Benchmark for VSe2 (P-3m1)

Bulk modulus
- calculated, DFT-LDA: 53 GPa
- lab: 46.5 GPa (1T trigonal, 300 K, high-pressure powder x-ray diffraction)

Lattice constant c
- calculated, r2SCAN+D3(BJ): 6.172 Å
- calculated, PBE+D3(BJ): 5.978 Å
- calculated, rev-vdW-DF2: 6.142 Å
- lab: 6.13 Å (X-ray diffraction)
- lab: 6.09 Å (1T)
- lab: 6.1 Å (1T)
- lab: 6.101 Å (1T polytype, 300 K, powder X-ray diffraction)

Lattice constant a
- calculated, r2SCAN+D3(BJ): 3.326 Å
- calculated, rev-vdW-DF2: 3.33 Å
- calculated, PBE+D3(BJ): 3.298 Å
- lab: 3.358 Å (1T polytype, 300 K, powder X-ray diffraction)
- lab: 3.36 Å (CdI2 type)
- lab: 3.35 Å (1T)